1. monoclinic Mo2 Ni1 Si4 Ti1 (Pm, no. 6), under uniaxial strain of -3% in the [100] direction, other dimensions fixed: DFT (PBE) average nearest-neighbor distance 2.387 angstrom, smallest first-neighbour distance of nickel 2.283 angstrom, longest Ni–X distance (X = first-shell neighbor) 2.520 angstrom
2. orthorhombic Nb1 O4 Ta1 (Cmmm, no. 65): revTPSS electronic density of states near the Fermi level (within about 0.2 eV) 0.453 states/eV per atom
3. NbTe2, sheet, +2.4% biaxial strain in its plane: PET-MAD-S 1.6 (machine-learned potential) strain energy E_s 9.034 meV/atom, average in-plane stress σ_2D (+ tensile, − compressive) 1.480 N/m
4. GaAlNP (Pmm2): MACE-MPA-0 (machine-learned potential) volume 15 Å³/atom
5. Al2TeSe (R3m): PBE+D3 enthalpy of formation -0.5 eV atom⁻¹
6. tetragonal Cs1 I6 Rb1 Sn2 (P4/mmm, no. 123): DFT (PBE) enthalpy of formation -1.0 eV atom⁻¹
7. tetragonal Ba2 Hf4 O12 Pb1 Sr1 (I4/mmm, no. 139), under uniaxial strain of -2.4% in the [100] direction, other dimensions fixed: HSE06@PBE computed smallest direct gap 5.500 eV
8. MgZn4CdO6 (P3m1), +1.6% biaxial strain in the (0001) plane: DFT (PBE) strain energy E_s 3.605 meV/atom, ⟨σ_∥⟩ (tension positive) 2.735 GPa
9. B1 Sb1, sheet: LAK electron affinity χ 4.1 eV
10. hexagonal Al2 S1 Se1 (P-6m2, no. 187), cell parameters taken from Ga2SeS: PBE+D3(BJ) computed VBM–CBM gap 1.1 eV
11. rhombohedral Ba2 Cl1 P1 (R-3m, no. 166), (10-10) biaxial strain, ε = +3%: HSE06@PBE computed VBM–CBM gap 1.8 eV
12. orthorhombic La1 O3 V1 (Imma, no. 74), cell parameters taken from YVO3: DFT (PBEsol) electronic density of states near the Fermi level (within about 0.2 eV) 0.563 states/eV per atom, degree of spin polarisation around E_F 62.98 %, max. atomic spin moment m_s 1.463 Bohr magnetons; vs observed: unstrained La1 O3 V1 (distorted perovskite, Pnma): ordered moment 1.3 μB (for V, neutron scattering)
13. orthorhombic Mo1 Nb1 Si4 (Cmmm, no. 65), cell parameters taken from CoMoSi4: DFT (PBEsol) electronic density of states near the Fermi level (within about 0.2 eV) 0.259 states/eV per atom, G_Hill 194.3 GPa, VRH Young's modulus 476.2 GPa
14. AlBNP (P-6m2): PBE+D3(BJ) ρ_calc 2.454 g/cm3, average nearest-neighbor distance 1.825 angstrom, lattice parameter a 3.161 angstrom, c-axis length 6.473 angstrom, avg. NN distance at the P site (3 neighbors) 1.825 angstrom
15. monoclinic Ge2 Mg1 N4 Sn1 (Cm, no. 8), pressurized to 5 GPa: r2SCAN meta-GGA longest Mg–X distance (X = first-shell neighbor) 2.113 angstrom, relative volume change -4.131 %
16. hexagonal S1 Se1 Sn1 (P6_3mc, no. 186), (0001) biaxial strain, ε = +1.6%: PBE+D3(BJ) volume 24 Å³/atom
17. LaScO3 (P3m1): DFT (PBEsol) conduction-band effective mass 1.01 mₑ
18. trigonal Sn1 Te4 W1 (P3m1, no. 156): DFT-LDA (remark: doubtful: it includes the strain energy of another functional's geometry) enthalpy of formation 0.1 eV atom⁻¹
19. tetragonal Ga1 Ni2 Ta2 (P4/mbm, no. 127): DFT (PBE) max. atomic spin moment m_s 0.000 Bohr magnetons
20. monoclinic C4 Mo1 Ti2 Zr1 (C2/m, no. 12): DFT (PBEsol) electronic density of states near the Fermi level (within about 0.2 eV) 0.346 states/eV per atom
21. ZrS2 (I41/amd): DFT (PBEsol) volume 23 Å³/atom
22. orthorhombic Hf2 N4 Nb1 Ti1 (Cmmm, no. 65), (001) biaxial strain, ε = +0.5%: DFT (PBEsol) longest N–X distance (X = first-shell neighbor) 2.258 angstrom, strain perpendicular to the (001) plane -0.341 %
23. hexagonal Sb2 Ta1 W1 (P-6m2, no. 187): rSCAN enthalpy of formation 0.4 eV atom⁻¹
24. ilmenite CdSnO3, under uniaxial strain of -1.5% in the [0001] direction: DFT-LDA conduction-band effective mass 0.18 mₑ
25. GeSi4C4Sn (R3m): DFT (PBE) enthalpy of formation 0.3 eV atom⁻¹
26. rhombohedral C1 Se1 Ti1 Zn1 (R3m, no. 160), cell parameters taken from ZnTiCS: DFT (PBE) c33 164.3 GPa, c44 11.74 GPa
27. rhombohedral Al3 Ga1 O6 (R3, no. 146): HSE06@PBE computed VBM–CBM gap 6.3 eV; vs observed: Al3 Ga1 O6 (alloy, R-3c): band gap 7.88 eV (film, XPS energy-loss onset)
28. monoclinic Hf1 N6 Zr5 (Cm, no. 8), (001) biaxial strain, ε = -0.8%: DFT (PBEsol) lattice parameter a 12.06 angstrom, length of lattice vector b 3.132 angstrom, c-axis length 7.750 angstrom, ρ_calc 8.572 g/cm3, average nearest-neighbor distance 2.250 angstrom, smallest first-neighbour distance of zirconium 2.253 angstrom
29. orthorhombic Al1 As2 In2 Sb1 (Imm2, no. 44): DFT (PBEsol) (remark: without LO-TO splitting) highest-frequency Γ mode without LO–TO splitting 327 cm⁻¹
30. orthorhombic Ag3 Cu1 Ni2 Sn2 (Amm2, no. 38): DFT (PBEsol) enthalpy of formation 0.0 eV atom⁻¹
31. tetragonal Ba1 O6 Sr1 Ti2 (P4/mmm, no. 123), (001) biaxial strain, ε = -1.5%: DFT-LDA strain energy E_s 7.416 meV/atom, ⟨σ_∥⟩ (tension positive) -6.577 GPa
32. cubic SrRuO3: PBE+U (remark: not the ground state) magnetic moment 0.4 Bohr magnetons per atom; vs observed: SrRuO3 (orthorhombic perovskite, Pnma): saturation moment per atom 0.28 μB